First-principles data

We ran DFT-r2SCAN on TaNb<sub>3</sub>As<sub>2</sub>P<sub>2</sub> (Cm) ((001) plane strained biaxially by -1%) and found that its lattice constant a is 11.97 Å, its lattice constant b is 3.343 Å, its lattice constant c is 6.875 Å, its density is 8.442 g/cm³, its mean distance to the nearest neighbour is 2.546 Å and its shortest distance from Ta to its first shell of neighbours is 2.513 Å.
We ran PW91 on TaCr<sub>5</sub>N<sub>6</sub> (P-6m2) and found that its density of states within about 0.4 eV of the Fermi level is 0.682 states/eV per atom.
We ran DFT (LDA) on Sn2ScTaO6 (P4/mmm) and found that its calculated band gap is 1.47 eV.
When TeI<sub>2</sub> (P4<sub>2</sub>/mnm) (at p = 2 GPa) is calculated with SevenNet-0+D3(BJ) (machine-learned potential), the volume is 37.7 Å³ per atom.
When cubic CaSnO<sub>3</sub> is calculated with GW (G₀W₀@LDA), the calculated smallest direct gap is 4.603 eV.
We ran MACE-MPA-0 (machine-learned potential) on CdHgZnS<sub>3</sub> (P3m1) and found that its elastic constant C44 is 15.34 GPa, its Poisson's ratio (Hill average) is 0.348, its longitudinal speed of sound in a polycrystal is 3.815 km/s, its transverse speed of sound in a polycrystal is 1.840 km/s and its elastic Debye temperature is 212.1 K.
We ran rigid-ion Morse (force field) on Ba2Zn3O5 (Immm) (at 4 GPa) and found that its volume is 13.5 Å³ per atom.
We ran GFN1-xTB (tight binding) on NaCl-type InP and found that its volume is 20.1 Å³ per atom. Measurements on InP (F-43m) find a volume of 25.27 Å³/atom (diffraction).
When CaSnO<sub>2</sub>S (P4/mmm) is calculated with DFT-PBEsol (remark: doubtful), the density of states within about 0.2 eV of the Fermi level is 0.045 states/eV per atom.
When InBi<sub>3</sub>Te<sub>3</sub> (R3m) is calculated with PBE+D3(BJ), the calculated band gap is 0.00 eV.
When B2 CsCl ((111) plane strained biaxially by +0.75%) is calculated with PET-MAD-S 1.6 (machine-learned potential), the energy relative to the unstrained cell is 0.848 meV/atom and the mean in-plane stress, positive in tension is 0.331 GPa.
When Sr2SeSO2 (Cc, no. 9) (+2% (001) biaxial strain) is calculated with PET-MAD-S 1.6+D3(BJ) (machine-learned potential), the volume is 21.7 Å³ per atom.